Computed values

At the DFT (r2SCAN) level, AlTa₂Zr₃C₂ (P3m1) shows an electronic DOS in a window of about ±0.2 eV centered on the Fermi energy of 0.609 states/eV per atom.
According to DFT (r2SCAN), AgRu₂Mg₃ (P4/mmm) has an electronic DOS in a window of about ±0.2 eV centered on the Fermi energy of 0.396 states/eV per atom, a spin polarization P close to the Fermi level of -9.97 %, a maximum atom-resolved spin moment of 0.979 μB, an orientationally averaged unscreened plasma frequency of 4.775 eV, an unscreened plasma energy in the basal plane of 4.630 eV and a c-axis unscreened plasma energy of 5.054 eV.
According to PBEsol+SOC, CuRu₂Ta (I4̄m2) (fixed TaRu₂Pt cell) has an electronic DOS in a window of about ±0.2 eV centered on the Fermi energy of 1.415 states/eV per atom, a maximum atom-resolved spin moment of 0.159 μB and a largest absolute orbital contribution to an atom's magnetic moment of 0.012 μB.
According to TM, B1 zirconium nitride (-3% equibiaxial strain in (111)) has an electronic DOS in a window of about ±0.2 eV centered on the Fermi energy of 0.315 states/eV per atom, an average electron speed at the Fermi level of 9.988 10⁵ m/s, an orientationally averaged unscreened plasma frequency of 8.646 eV, an unscreened plasma energy in the basal plane of 8.712 eV, a c-axis unscreened plasma energy of 8.513 eV and an orientation-averaged ρλ product of 6.969 10⁻¹⁶ Ω m². As measured, ZrN (Fm-3m) has a plasma energy of 8.07 eV (at room temperature, by spectroscopic ellipsometry, on an epitaxial film), a plasma energy of 8.07 eV (film, 295 K, Drude-Lorentz fit to published optical spectra) and a plasma energy of 7.35 eV (film, 295 K, Drude-Lorentz fit to published optical spectra).
At the DFT (r2SCAN) level, Mo₃W₂Ta (P4/mmm) shows an electronic DOS in a window of about ±0.2 eV centered on the Fermi energy of 0.469 states/eV per atom, an orientationally averaged unscreened plasma frequency of 6.998 eV, an unscreened plasma energy in the basal plane of 7.080 eV, a c-axis unscreened plasma energy of 6.831 eV, an orientation-averaged ρλ product of 8.611 10⁻¹⁶ Ω m² and an in-plane ρλ product of 8.573 10⁻¹⁶ Ω m².
At the r2SCAN+rVV10 level, IrMo₃Zr₂ (R3̄m) shows an electronic DOS in a window of about ±0.2 eV centered on the Fermi energy of 0.713 states/eV per atom.
According to WC, Al₅Ru₃ (P6̄m2) (remark: doubtful) has an electronic DOS in a window of about ±0.2 eV centered on the Fermi energy of 0.499 states/eV per atom.
According to HISS, Sn₄CuPd₂ (R3̄m) (at p = 2 GPa) has an electronic DOS in a window of about ±0.2 eV centered on the Fermi energy of 0.266 states/eV per atom.
According to DFT (PBEsol), BaPt2As (I-42d) (remark: doubtful) has an electronic DOS in a window of about ±0.2 eV centered on the Fermi energy of 0.326 states/eV per atom.
According to DFT (r2SCAN), ZnPtPdSc (F4̄3m) has an electronic DOS in a window of about ±0.2 eV centered on the Fermi energy of 0.476 states/eV per atom, an average electron speed at the Fermi level of 6.360 10⁵ m/s, an orientationally averaged unscreened plasma frequency of 6.182 eV and an orientation-averaged ρλ product of 9.114 10⁻¹⁶ Ω m².
At the hybrid DFT (HSE06) level, Al₃Cu (Pm3̄m) shows an electronic DOS in a window of about ±0.2 eV centered on the Fermi energy of 0.277 states/eV per atom and an average electron speed at the Fermi level of 14.39 10⁵ m/s.
At the SCAN level, Ge2Si2C (R3m) shows an electronic DOS in a window of about ±0.2 eV centered on the Fermi energy of 0.107 states/eV per atom.
According to WC, CuPd₂Sn (Fm3̄m) has an electronic DOS in a window of about ±0.2 eV centered on the Fermi energy of 0.390 states/eV per atom and an average electron speed at the Fermi level of 9.030 10⁵ m/s.
According to r2SCAN+D3(BJ)-ATM, InB₃Sb₂As₂ (Amm2) (-1.5% equibiaxial strain in (001)) has an electronic DOS in a window of about ±0.2 eV centered on the Fermi energy of 0.175 states/eV per atom, a strain energy of 4.031 meV/atom and an average in-plane normal stress (+ tensile, − compressive) of -2.406 GPa.
According to hybrid DFT (HSE06), Cu₄Au₅ (I4/mmm) (remark: doubtful: it relaxed to a cell whose proportions differ from the given one's by over 8%) has an electronic DOS in a window of about ±0.2 eV centered on the Fermi energy of 0.220 states/eV per atom.
At the hybrid DFT (HSE06) level, Ag₂AsS₃ (Imm2) (-1.5% equibiaxial strain in (100)) (remark: doubtful: it relaxed to a cell whose proportions differ from the given one's by over 8%) shows an electronic DOS in a window of about ±0.2 eV centered on the Fermi energy of 0.081 states/eV per atom, a strain energy of 2.820 meV/atom and an average in-plane normal stress (+ tensile, − compressive) of -1.264 GPa.